With r²SCANh, we obtain for Al₃Cu₄O₃₂S₈Sb [C2/m, #12] a mean atomic volume of 13 Å3/atom.
Calculations on the (100) surface of Au₂NaSi [Pnma, #62] with r²SCAN yield an electron work function of 3.2 eV.
Calculations on LaMg₂P₃Zn [P6₃/mmc, #194] with HSE yield a calculated band gap of 1.1 eV.
With r²SCAN+rVV10, we obtain for Pt₆SbSc [P4/mmm, #123] a bulk modulus K of 224 GPa.
With r²SCAN, we obtain for Al₂Pt₅Zn [Cmmm, #65] an enthalpy of formation of -0.8 eV per atom.
With r²SCANh, we obtain for CuIn₁₆O₃₂Zn₇ [P4̄3m, #215] an enthalpy of formation of -1.7 eV per atom.
Calculations on RuTaO4 [Cmmm] with r²SCAN yield a bulk modulus K of 249 GPa.
With r²SCAN, we obtain for the (100) surface of InRu₄Zr₃ [Im3̄m, #229] a surface energy of 2.4 J m-2.
With the study of doping limits (r²SCAN+rVV10, against HSE06's band edges), we obtain for Ag₂BeSe₄Si [I4̄, #82] an EC − EF at the n-type doping limit of 1.25 eV and an E_pin(p-type) − E_VBM of 0.03 eV.
With r²SCAN, we obtain for antiperovskite Nd3InN [Pm-3m] a mean atomic volume of 25 Å3/atom. Measurements on it find a volume of 24.70 Å³/atom (diffraction).
With r²SCAN, we obtain for NScTi₃ [Pm3̄m, #221] (no spin) a density ρ of 4.41 g/cm³, a cohesive energy of 5.28 eV per atom and a density of states at the Fermi level of 1.172 per eV per atom.
Calculations on K2NiF4-type Ba₂O₄Zr with G0W0 with the Bethe-Salpeter equation (from r²SCAN) yield a lowest direct excitonic transition energy from G₀W₀ and the Bethe–Salpeter equation of 4.92 eV and a calculated excitonic binding energy entering the optical bandgap of 0.46 eV.
Calculations on the (010) surface of LaNi [Cmcm, #63] (no spin) with r²SCAN+rVV10 yield an electron work function of 2.5 eV.
Calculations on O₉P₂Sr₂V [Cc, #9] with r²SCAN yield an enthalpy of formation of -3.0 eV per atom.
Calculations on Cu₂LiRh [Cmmm, #65] with r²SCAN yield a total magnetic moment per atom of 0.0 μB/atom.
With r²SCAN, we obtain for GeNb [P2₁3, #198] an enthalpy of formation of -0.4 eV per atom.